Crystal  Symmetry  System  Method  Result  experiment
Al3InAsSb3  R3m, no. 160  -  HSE06  calculated lowest direct band-gap energy E_dir 0.399 eV; hole eff. mass (directional harmonic avg.) 0.176 m_0; Hill shear modulus 31.38 GPa; E_VRH 79.25 GPa; elastic stiffness coefficient c11 101.2 GPa; elastic stiffness coefficient c12 33.72 GPa  -
silver thioaluminate  R-3m, no. 166  -  HSE06  calculated lowest direct band-gap energy E_dir 3.146 eV  AgAlS2 (I-42d): band gap 3.13 eV (single crystal, room-temperature gap)
La4O4TeS  Cmmm, no. 65  (100) in-plane biaxial strain of +1.6%, no out-of-plane cell relaxation  B3PW91  calculated lowest direct band-gap energy E_dir 3.736 eV  -
CsYSe2  R-3m  on the lattice of CsLaSe2  PBEsol  calculated lowest direct band-gap energy E_dir 2.395 eV  -